Formula; Space group; Functional; Lattice parameter a [Å]; b-axis length [Å]; c lattice constant [Å]; Calculated density [g cm⁻³]; ⟨dNN⟩ [Å]; experiment
Li2MgBr4; Cmmm; DFT-HSE06; 7.821; 11.04; 3.860; 3.565; 2.689; a = 7.779, b = 11.043, c = 3.865 Å (318 K, neutron powder diffraction, on the paper's own axes)